Simulation summary

1. beta-Si3N4, -0.5% biaxial strain in the (0001) plane: GFN1-xTB (tight binding) CBM effective mass 1.27 m_e; vs measured: Si3N4 (amorphous): electron mass = 0.5 m_e (film, approximate value)
2. Ge2BiSb3Te8 (space group Cm), at 1.5 GPa: DFT (LDA) average volume per atom 28 Å³ per atom
3. cubic antiperovskite Na3OI, -1.2% biaxial strain in the (001) plane: DFT-PBE strain-induced change in total energy 1.263 meV per atom, average in-plane stress (σ_xx + σ_yy)/2 (tensile > 0) -0.761 GPa
4. TaSbO5 (space group Pm, no. 6): r2SCAN+rVV10 (remark: doubtful: it includes the strain energy of another functional's geometry) formation energy per atom -2.3 eV/atom
5. Fe3N4 (space group Fd-3m): DFT-PBEsol bulk modulus 299 GPa
6. W3Mo3Co7 (space group R3m, no. 160), +1% uniaxial strain along [0001]: DFT-PBEsol magnetization M 0.1 μB/atom
7. YHf2Zr (space group Pmm2, no. 25), +1.2% uniaxial strain along [001]: PET-MAD-S 1.6 (machine-learned potential) strain-induced change in total energy 1.320 meV per atom, σ_uniaxial (tensile > 0) 1.363 GPa
8. Cd2InVAs4 (space group I-4, no. 82): PET-OMAD-S (machine-learned potential) formation energy per atom 0.0 eV/atom
9. Li3Co3TeO8 (space group C2/m, no. 12): PBE+U magnetization M 0.1 μB/atom
10. ZnPb3 (space group I4/mmm, no. 139): DFT-PBEsol (remark: doubtful: it includes the strain energy of another functional's geometry) E − E(Fm-3m) -3.23 meV per atom
11. La2Ag4MgTl (space group P4/mmm, no. 123): revPBE density of states within about 0.2 eV of the Fermi energy 0.722 states/eV per atom
12. matlockite (PbFCl) (space group P4/nmm), +3% biaxial strain in the (001) plane: DFT (LDA) calculated band gap 3.2 eV; vs measured: unstrained PbFCl (P4/nmm): band gap = 5.2 eV (single crystal, reflection spectroscopy)
13. ScGaO3 (space group R3c, no. 161): DFT (LDA) calculated band gap 3.5 eV
14. CuScAsCl (space group R3m, no. 160): r2SCAN+D3(BJ) magnetization M 0.1 μB/atom
15. SnSi5C6 (space group Pm, no. 6), +1.5% biaxial strain in the (001) plane: GFN1-xTB (tight binding) CBM effective mass 0.43 m_e
16. ordered Sn0.5Ge2.5C (space group P3m1, no. 156): r2SCAN+rVV10 calculated band gap 0.0 eV